First-principles data

| Crystal | Space group | Theory | Result | measured |
|---|---|---|---|---|
| AuNiTa | C2/m, monoclinic | DFT (r2SCAN) | mean Bader basin volume (Ta) 13.7 Å³; mean Bader basin volume (Ni) 12.8 Å³; mean Bader basin volume (Au) 18.6 Å³ | - |
| CoMnNbHf | F$\bar{4}$3m, cubic | DFT (r2SCAN) | reflectance (450 nm) 57 %; reflectance (550 nm) 54 %; reflectance (633 nm) 55 %; reflectance (650 nm) 55 % | - |
| AgWP$_2$O$_8$ | C2/m, monoclinic | r2SCAN+U | electron mass (along b) 1.2 m_e; electron mass (at 2° from a) 3.2 m_e; electron mass (at 2° from the normal to the ab plane) 17 m_e | - |
| Au$_4$RhMg$_5$ | P4/mmm, tetragonal | DFT (r2SCAN) | nearest neighbours (Mg–Rh) 2.70 Å; nearest neighbours (Mg–Au) 2.81 Å | - |
| VAg$_2$KBr$_6$ | P1, triclinic | r2SCAN+U+rVV10 | effective density of valence states at 300 K 1e+20 per cm³; distance to the next valence band of its spin 0.10 eV; distance to the valence top of the other spin 0.03 eV | - |
| HgCu$_2$O | I4$_1$/amd, tetragonal | DFT (r2SCAN) | volume 17 Å³/atom | - |
| Ni$_4$MgP$_2$ | R$\bar{3}$m, rhombohedral | DFT (r2SCAN) | states at the Fermi level 0.54 per eV per atom | - |
| GaIrNb$_2$ | Pmmm, orthorhombic | DFT (r2SCAN) | mean Bader charge (Nb) 0.90 e; mean Bader charge (Ir) -1.44 e; mean Bader charge (Ga) -0.35 e | - |
| C$_4$H$_6$N$_2$O | C2/c, monoclinic | r2SCAN+rVV10 | energy of formation -0.2 eV/atom | - |
| NpNa$_3$Cl$_6$ | R$\bar{3}$, rhombohedral | r2SCAN+rVV10 | magnetisation 0.17 T | - |
| C14H10CdN6O6 | C2/c | r2SCAN+rVV10 | mean Bader basin volume (Cd) 14.3 Å³; mean Bader basin volume (C) 10.1 Å³; mean Bader basin volume (O) 15.5 Å³; mean Bader basin volume (N) 11.1 Å³; mean Bader basin volume (H) 6.1 Å³ | - |
| Ru$_2$Ge$_3$ | P$\bar{4}$c2, tetragonal | DFT (r2SCAN) | volume 15 Å³/atom | volume = 14.76 Å³/atom (diffraction) |